First-principles data

Formula; Symmetry; Case; Method; Remark; Result; lab value
Sn3Se4TeS; Cm; on the lattice of Pt3Se4TeS; rVV10; without LO-TO splitting; highest phonon wavenumber at q = 0 (without LO–TO splitting) 268 cm-1; -
BaSe3; C2/m; -; r2SCAN+D3(BJ); -; cell volume per atom 29 Å³/atom; BaSe3 (P-421m): volume 28.15 Å³/atom (diffraction)
Cd4MgS2Se3; R3m; -; Hartree-Fock; -; cell volume per atom 29 Å³/atom; -
Ru5Si4Ta; P4/mmm; -1.5% biaxial strain parallel to (110); GAM; -; cell volume per atom 13 Å³/atom; -
Ge3S2Se6Sn; Pm; -; rVV10; -; cell volume per atom 24 Å³/atom; -
CScSeY; P-6m2; -; GGA-PBEsol; -; E_f -1.2 eV atom⁻¹; -
Pd6FeCoAg4; I4/mmm; -; r2SCAN+rVV10; not the ground state; cell volume per atom 15 Å³/atom; -
BrHfISe2; C2; -; HSE06+D3(BJ); -; E_f -1.2 eV atom⁻¹; -
AcLaSe4Tl2; P2/m; -; GGA-PBEsol; -; "directionally averaged hole effective mass (harmonic mean) 0.302 m0; G_VRH 19.88 GPa; VRH-averaged elastic modulus E 50.98 GPa; Hill-averaged Poisson ratio 0.283; longitudinal sound speed in the polycrystalline material 3.038 km/s; aggregate shear-wave velocity VS 1.673 km/s"; -
Al2O6W; P-31m; -3.6% biaxial strain parallel to (0001); r²SCAN; -; "cell length a 4.584 angstrom; unit cell dimension c 4.394 angstrom; density ρ 6.932 g cm⁻³; average distance from each atom to its closest neighbor 1.862 angstrom; distance from aluminum to the closest atom in its first coordination shell 1.857 angstrom; distance from aluminum to the furthest atom in its first coordination sphere 1.857 angstrom"; -
Ba3Cd2MgO6; C2; -; WC; -; theoretical energy gap 2.0 eV; -
NbW2; Cmcm; -; MACE-MPA-0 (machine-learned potential); without LO-TO splitting; highest phonon wavenumber at q = 0 (without LO–TO splitting) 249 cm-1; -